DFT (PBE) predicts that cubic PbZrO3 [Pm-3m] has a VRH shear modulus G of 79.41 GPa, a Young's modulus (Voigt–Reuss–Hill average) of 203.7 GPa, an elastic constant C11 of 293.1 GPa, an elastic constant C12 of 87.56 GPa and an elastic constant C44 of 66.78 GPa. When PbZrO3 (Pm-3m) is measured, the C11 is 212 GPa (cubic perovskite, single crystal, paraelectric phase, 151 K above Tc, slightly clamped, Brillouin light scattering) and the C44 is 71.3 GPa (cubic perovskite, single crystal, paraelectric phase, about 151 K above the antiferroelectric transition, Brillouin light scattering).
WC gives NbTaCN [Pm, monoclinic] (+3% uniaxial deformation along [100]) an average DOS within approximately ±0.2 eV of the Fermi level of 0.554 states/eV per atom.
DFT (PBE) predicts that CuSn₄ intermetallic [Ccce, orthorhombic] (+1.5% isotropic strain within the (010) plane) has a longest Sn–neighbour distance in the first coordination sphere of 3.398 Å and an out-of-plane strain ε_⊥ for the (010) orientation of -1.480 %.
PBE+D3(BJ) predicts that Li₂H₂PCl [Pm, monoclinic] has a V/N of 13 Å³ per atom.
DFT (PBEsol) gives C36 Co₂Ti [P6₃/mmc, hexagonal] a V/N of 12 Å³ per atom. In experiments on Co2Ti (Fd-3m), the volume is 12.55 Å³/atom (diffraction).
DFT (LDA) gives tantalum germanide (Ta₄Ge₃) [C2/m, monoclinic] a V/N of 17 Å³ per atom.
GW (G0W0 from PBE) gives double perovskite strontium aluminum tantalate [Fm3̄m, cubic] a calculated lowest direct band-gap energy E_dir of 5.349 eV.
DFT (PBE) predicts that calcium manganese oxide (CaMnO₂) [C2/m, monoclinic] has a mean distance d_avg of the 6 nearest atoms from the Ca site of 2.363 Å.
PET-OMAD-S+D3(BJ) (machine-learned potential) gives ordered Ge₀.₅Si₀.₅O₂ [Cmmm, orthorhombic] (+2.4% axial strain along [001] at fixed cross-section) an energy difference ΔE with respect to the unstrained lattice of 8.853 meV/atom and a σ (uniaxial, tension positive) of 13.52 GPa.
MS2 gives zirconium orthosilicate [Pnc2, orthorhombic] (keeping the ZrTiO₄ lattice) a calculated band gap of 3.5 eV. In the lab, unstrained ZrSiO4 (I41/amd) shows a band gap of 7.1 eV (estimate from synchrotron-excited luminescence spectra).
DFT (PBEsol) predicts that niobium ruthenium molybdenum carbide (NbRu₄MoC₆) [P6̄m2, hexagonal] (+4.5% axial strain along [0001] at fixed cross-section) has an avg. NN distance r_NN of 2.173 Å, a smallest first-neighbour distance of ruthenium of 2.149 Å and a longest Ru–neighbour distance in the first coordination sphere of 2.229 Å.
rigid-ion Morse (force field) gives manganese cobalt tin oxide (MnCoSn₂O₆) [R3, rhombohedral] (-3% isotropic strain within the (0001) plane) (remark: not the ground state) an energy difference ΔE with respect to the unstrained lattice of 20.32 meV/atom and an average in-plane stress (tensile positive) of -9.692 GPa.